Calculated properties

Mg2ZnSTe2 [P3m1]; PET-OMat-S (machine-learned potential); volume 29.3 Å³/atom
double perovskite Na2LiAlH6, +2% uniaxial strain along [110]; GGA-PBEsol; static relative permittivity 12.4
t-Te, +2% biaxial strain in the (0001) plane; GGA-PBE; total energy per atom referenced to zero strain 1.725 meV atom⁻¹; average in-plane stress (tensile positive) 0.393 GPa
W2SSe3 [P-6m2]; SevenNet-l3i5+D3(BJ) (machine-learned potential); volume 19.3 Å³/atom
TaNbSe8 [P422], -2.25% biaxial strain in the (001) plane; GGA-PBE; out-of-plane strain ε⊥ for the (001) orientation 0.547 %
KCl [Fm-3m], on the lattice of RbCl; DFT-LDA; average high-frequency dielectric constant 2.359; n_avg (long-wavelength limit, mean over directions) 1.536; birefringence Δn (ne − no) 0.000; vs measured: unstrained KCl (NaCl structure, Fm-3m): electronic permittivity 2.13 (square of refractive index); unstrained KCl (sylvite): refractive index 1.49 (at 589 nm, mineral)
Ba2TiPbO6 [Amm2]; r²SCAN; ΔEf -2.65 eV atom⁻¹
MoS2, atomically thin sheet, -0.5% uniaxial strain along a shortest lattice vector; DFT-LDA; wavenumber of the lowest-lying optical phonon at the Brillouin zone centre (negative if imaginary) 290.1 cm^-1
IrCo4Ni2 [Cm], +1.8% shear strain between [100] and [010]; PET-OMat-S (machine-learned potential); total energy per atom referenced to zero strain 0.908 meV atom⁻¹; shearing stress (τ) 1.400 GPa
Co3Ni4Cu [P4mm], -2% uniaxial strain along [100]; PET-OMat-S (machine-learned potential); total energy per atom referenced to zero strain 3.624 meV atom⁻¹; uniaxial tensile stress (negative in compression) -5.511 GPa
EuGa4 [I4/mmm], +3% biaxial strain in the (001) plane; GGA-PBE; total magnetic moment per atom 1.37 μB per atom; vs measured: unstrained EuGa4 (I4/mmm): saturation moment per atom 1.38 μB (single crystal, in a saturating field, saturation magnetization)
PbGeBiAs [R3m]; rev-vdW-DF2; volumetric mass density 8.080 g/cm3; mean NN distance 2.676 angstrom; lattice constant a 3.655 angstrom; cell length c 30.05 angstrom; mean first-shell distance at the Bi site 2.848 angstrom
Cs2ClBr [P4/mmm], +3% biaxial strain in the (001) plane, other dimensions held; HSE; calculated lowest direct band-gap energy E_dir 5.750 eV
Cu2SnGeO6 [R3]; GGA-PBEsol; elastic stiffness constant C44 52.60 GPa; largest atomic spin magnetic moment 0.653 μB
HfGeO4 [Cmmm], +1.5% biaxial strain in the (001) plane; SevenNet-l3i5 (machine-learned potential); wavenumber of the lowest-lying optical phonon at the Brillouin zone centre (negative if imaginary) 137.4 cm^-1
ScInO3 [Cm]; r²SCAN; volume 12.6 Å³/atom